When wurtzite CdSe in P63mc is calculated with BLYP+D3(BJ), the volume is 29 Å³ per atom. When it is measured, the volume is 28.05 Å³/atom (diffraction).
When the Cu3SbSe4 (100) surface in No. 121 (5.6 Å film) is calculated with DFT-PBEsol, the work function is 5.2 eV.
We ran DFT (LDA) on a substitutional P impurity at the S site in Mg6O4SeS in No. 164 (1 in 4) and found that its density of states within about 0.4 eV of the Fermi level is 0.089 states/eV per atom.
When the TiSiN2O (010) surface in No. 9 (11.6 Å film) is calculated with DFT-PBE, the ionization potential is 5.2 eV.
We ran PBE+D3(BJ)+SOC on CsRbTeSe4 in No. 8 and found that its computed band gap is 0.8 eV.
We ran rev-vdW-DF2+U on RbCuTiPN in No. 25 (remark: doubtful: it includes the strain energy of another functional's geometry) and found that its energy of mixing from RbCuTiN2 and RbCuTiP2 in the P-4m2 structure is 20.66 meV/atom.
We ran DFT-PBE on WAl5 in No. 182 (remark: doubtful: it includes the strain energy of another functional's geometry) and found that its formation energy is -0.1 eV per atom.
We ran PBE+D3(BJ) on InSb2Se4Br in No. 12 and found that its mean spacing of the layers is 5.885 Å.
When the 4H-silicon carbide (10-10) surface (8.0 Å film, hydrogen-capped) is calculated with DFT-PBEsol, the electron affinity is 2.4 eV.
When NbSb2O3 in No. 123 is calculated with WC, the density of states within about 0.4 eV of the Fermi level is 0.394 states/eV per atom.
When a neutral vacancy on the Se sublattice (next to 1 Cu and 3 Ir) in FeCuIr4Se8 in No. 216 (28-atom cell) is calculated with DFT-PBE (remark: not the ground state), the mean outward shift of the defect site's first shell of neighbours is 0.151 Å and the largest shift of a host atom is 0.525 Å.
We ran DFT-PBEsol on a neutral Ga-on-Li antisite defect (next to 7 Ga and 7 Li) in Li3Ga2 in No. 166 (35-atom cell, Ga-rich) and found that its formation energy is 0.1 eV.
We ran DFT (LDA) on a freestanding sheet of o-silicon diphosphide in No. 55 (2 layers) and found that its ionization potential is 5.7 eV.
We ran DFT-PBEsol on a substitutional O impurity at the N site (next to 6 Nb) in ordered Ta0.25Nb0.75N in No. 8 (1 in 12) and found that its substitution energy is -0.9 eV.
When BiSbSe2Te in No. 10 is calculated with DFT (LDA), the bulk modulus is 45 GPa. Experimentally, BiSbSe2Te (alloy, R-3m) has a bulk modulus of 46.5 GPa (high-pressure X-ray diffraction).
We ran DFT-r2SCAN on a neutral O self-interstitial in rutile ruthenium(IV) oxide (24-atom cell, Ru-rich) and found that its formation energy is 5.1 eV.
When the TiCuSb (10-10) surface in No. 194 (7.8 Å film) is calculated with DFT-PBEsol, the work function is 4.3 eV.
When WMo2 in No. 12 is calculated with PBE+rVV10L, the density of states within about 0.4 eV of the Fermi level is 0.579 states/eV per atom.
When the Ga3PAs2 (010) surface in No. 44 (5.9 Å film) is calculated with DFT-PBEsol, the ionization potential is 5.2 eV.
When a neutral vacancy on the Si sublattice (next to 4 Si) in ordered Ge0.25Si0.75 in No. 115 (64-atom cell) is calculated with DFT-PBEsol (remark: doubtful), the net spin moment of the cell is 0.316 μB and the largest spin moment on one atom is 0.015 μB.
When ZrSnHf4O12 in No. 23 is calculated with mBJ (remark: doubtful), the hole mass (harmonic mean over directions) is 3.284 m_e.
When α-titanium monoxide in No. 12 is calculated with DFT-PBEsol, the volume is 10 Å³ per atom. When it is measured, the volume is 10.80 Å³/atom (diffraction).
When the (11-20) surface of Ta2AsP in P-6m2 (10.0 Å film) is calculated with DFT-PBEsol, the computed band gap is 0.0 eV.
When the WZrSi2 (010) surface in No. 26 (20.0 Å film) is calculated with DFT-PBE, the surface energy is 1.9 J/m².
We ran DFT-PBEsol on Sr substituting for Na (9-fold site) in Na6S5O in P3 (1 in 18) and found that its substitution energy is -1.9 eV.
We ran DFT (LDA) on the (100) face of aluminum niobate (AlNbO4) in No. 4 (14.6 Å film) and found that its electron affinity is 5.3 eV.
We ran DFT-PBEsol on a (110) film of InAs (about 9 Å thick) and found that its ionization potential is 4.9 eV.
We ran WC on La4CuNiO8 in Cmmm and found that its computed band gap is 0.0 eV.
We ran SevenNet-l3i5 (machine-learned potential) on the HfSe (11-20) surface in No. 187 (8.7 Å film) and found that its surface energy is 1.1 J/m².
When a freestanding sheet of Pt4Se5STe2 is calculated with PET-MAD-S 1.6+D3(BJ) (machine-learned potential), the formation energy is -0.4 eV per atom.
When CsLi2I3 in No. 71 is calculated with HSE06@PBE, the computed band gap is 4.5 eV.
When KO3Cl phase II in No. 160 is calculated with DFT-PBEsol, the computed smallest direct gap is 4.964 eV. In experiments on KO3Cl (P21/m), the band gap is 8.0 eV (reflection and photoemission yield spectra).